DFT results

| Formula | Space group | Functional | Atomic volume [Å³ per atom] | measured |
|---|---|---|---|---|
| A15 Mo<sub>3</sub>Pt | Pm-3n | DFT-PBEsol | 15.2 | volume 15.50 Å³/atom (diffraction) |